Computed values

At the PBE level, LaRe4Si2 (Cmmm) shows a cell volume per atom of 18 Å3/atom.
According to r²SCAN+rVV10, ScTe5 (Cmcm) has a cell volume per atom of 34 Å3/atom.
According to PBEsol, Ru2WZrP2 (P21/m) has a cell volume per atom of 14 Å3/atom.
According to r²SCAN+rVV10, Pt2ThK (Pmmn) has a cell volume per atom of 26 Å3/atom.
At the r²SCAN level, LuAgS2 (I41md) shows a cell volume per atom of 21 Å3/atom.
At the r²SCAN level, WBa2O5 (Pnma) shows a cell volume per atom of 15 Å3/atom.
At the r²SCAN level, PbAc2Sb (R-3m) shows a cell volume per atom of 40 Å3/atom.
At the r²SCAN+rVV10 level, MnBrF (Pmmn) shows a cell volume per atom of 20 Å3/atom.
At the r²SCAN level, orthorhombic SnSrO3 (Pnma) shows a cell volume per atom of 13 Å3/atom. In experiments on SnSrO3 (Pnma), the volume is 13.13 Å³/atom (diffraction).
At the r²SCAN+rVV10 level, PaCsO3 (C2/m) shows a cell volume per atom of 22 Å3/atom.
According to r²SCAN, Nb10Ge7 (P-31m) has a cell volume per atom of 17 Å3/atom.
At the r²SCAN level, NdBO3 (P21/m) shows a cell volume per atom of 12 Å3/atom. Experimentally, NdBO3 (P-1) has a volume of 12.10 Å³/atom (293 K, diffraction).
According to r²SCAN, Pd2RaP2 (P4/nmm) has a cell volume per atom of 22 Å3/atom.
According to rev-vdW-DF2, Al2MgTe4 (R-3m) has a cell volume per atom of 31 Å3/atom.
According to r²SCAN, m-NbLaO4 has a cell volume per atom of 14 Å3/atom. When it is measured, the volume is 13.95 Å³/atom (diffraction).
According to r²SCAN, Al4Be7Co (R-3m) has a cell volume per atom of 10 Å3/atom.
According to r²SCAN, Ni4LaCa (P63mc) has a cell volume per atom of 16 Å3/atom.
At the r²SCAN level, ZrAs2O7 (P212121) shows a cell volume per atom of 17 Å3/atom.
According to PBEsol, Ti3B2C2 (R-3m) has a cell volume per atom of 9 Å3/atom.
According to r²SCAN, ThAlGeSi (Cmcm) has a cell volume per atom of 20 Å3/atom.
At the r²SCAN level, Sn2ZrO6 (Pbcn) shows a cell volume per atom of 12 Å3/atom.
According to r²SCAN, LuAu2In (Fm-3m) has a cell volume per atom of 20 Å3/atom. Experiment gives it a volume of 19.84 Å³/atom (diffraction).
At the r²SCAN+rVV10 level, Ru2MoSc (Fm-3m) shows a cell volume per atom of 15 Å3/atom.
At the r²SCAN+rVV10 level, LaBSe3 (Pna21) shows a cell volume per atom of 24 Å3/atom.